Computed values

Compound, Space group, Case, experiment, Functional, Remark, Result
LaLuAl2O6, R32, -, -, PBE, -, wavenumber of the lowest-lying optical phonon at the Brillouin zone centre (negative if imaginary) -108.9 1/cm; mean clamped-ion dielectric constant 4.441; long-wavelength refractive index n_∞ averaged over polarisation directions 2.107; signed birefringence (n_ε − n_ω) -0.033
KLaIrO4, "I4mm, No. 107", -, -, PBE, -, electronic density of states near the Fermi level (within about 0.2 eV) 0.523 states/eV per atom
Pb3HfZr2O9, "Cmmm, No. 65", -, -, SCAN, doubtful: it includes the strain energy of another functional's geometry, ΔE_f -2.76 eV atom⁻¹
TaSbO5, "I4mm, No. 107", P = 12 GPa, -, PBE0@PBE, -, computed electronic band gap 4.51 eV
Mg2GeSiN4, "I-4, No. 82", P = 2.5 GPa, -, PBEsol, without LO-TO splitting, highest phonon wavenumber at q = 0 (without LO–TO splitting) 819 1/cm
TiCo6Ge3Si3, "P-6m2, No. 187", -, -, PBEsol, -, ΔE_f -0.54 eV atom⁻¹
ordered In0.5Ga0.5P, "P3m1, No. 156", under uniaxial strain of +0.8% in the [0001] direction, -, LDA, -, average volume per atom 22.3 Å³ per atom
Ag8O3S, "P-42m, No. 111", -, -, PBEsol, -, theoretical density 6.894 g cm⁻³; mean nearest-neighbour distance 2.062 angstrom; unit-cell edge length a 4.722 angstrom; first-shell ⟨d⟩ at the Ag site 2.042 angstrom
Mn2AsCl, "P4mm, No. 99", -, -, TPSS, doubtful, electronic density of states near the Fermi level (within about 0.4 eV) 0.263 states/eV per atom
spinel cadmium aluminate, -, under uniaxial strain of -0.8% in the [001] direction, -, PBEsol, -, electron band mass 0.30 m_0
MoSeTe, -, "freestanding sheet, uniaxial strain ε_yy = +1.5%, y in-plane and ⊥ shortest lattice vector", -, revPBE, doubtful, ionisation energy 5.43 eV
B4 magnesium oxide, -, [1-100]–[11-20] shear strain: +1.12%, unstrained MgO (Fm-3m): electronic permittivity = 3 (square of refractive index), PBEsol, -, wavenumber of the lowest-lying optical phonon at the Brillouin zone centre (negative if imaginary) 190.4 1/cm; mean clamped-ion dielectric constant 3.011
CsAuCuBr3, "Ama2, No. 40", -, -, PBE, without LO-TO splitting, highest phonon wavenumber at q = 0 (without LO–TO splitting) 209 1/cm
ordered Sc0.5In0.5N, "R-3m, No. 166", (0001) plane strained biaxially by -1.6%, -, PBEsol, -, average volume per atom 11.6 Å³ per atom
Cu6MnO8, "Fm-3m, No. 225", -, -, r²SCAN, -, maximum local spin moment 4.160 μB
SiC, P63/mmc, -, "SiC (6H, P63mc): band gap = 2.86 eV (298 K, indirect)", MS2, -, computed electronic band gap 0.00 eV
SrCaTi2O6, "I-42m, No. 121", "ε_biax = -3.6% in the (001) plane, all other strains zero", -, r²SCAN+D3(BJ)-ATM, doubtful, electron band mass 0.91 m_0
Ga2Al2NP3, Pm, -, -, PBE, -, average volume per atom 17.9 Å³ per atom
ZrTi2V2N5, Immm, "+1% biaxial strain in the (001) plane, other dimensions held", -, PBE, -, mean nearest-neighbour distance 2.106 angstrom; shortest Ti nearest-neighbour distance 2.084 angstrom; maximum first-shell bond length around titanium 2.233 angstrom
hexagonal-diamond germanium, "P6_3/mmc, No. 194", -, "Ge (diamond, Fd-3m): bulk modulus = 77.2 GPa (298 K)", PBE, -, incompressibility 59 GPa
ordered Ge0.25Si0.75, "P-4m2, No. 115", -, -, PBE, -, Hill-averaged shear modulus G_H 57.56 GPa; Young's modulus E in the Hill approximation 138.8 GPa; elastic constant C11 164.1 GPa; elastic constant C12 23.36 GPa; elastic constant C13 49.35 GPa
NaBe3FeF9, P-6c2, -, -, PBE+U, -, ΔE_f -3.29 eV atom⁻¹
wurtzite gallium arsenide, "P6_3mc, No. 186", "ε_biax = +2.4% in the (0001) plane, all other strains zero", "GaAs (P63mc): highest zone-centre phonon = 267 cm⁻¹ (nanostructure, Raman scattering at room temperature)", PBE+D3(BJ), without LO-TO splitting, highest phonon wavenumber at q = 0 (without LO–TO splitting) 255 1/cm
HfTa3NbC5, "I4mm, No. 107", -, -, SevenNet-l3i5 (machine-learned potential), without LO-TO splitting, highest phonon wavenumber at q = 0 (without LO–TO splitting) 626 1/cm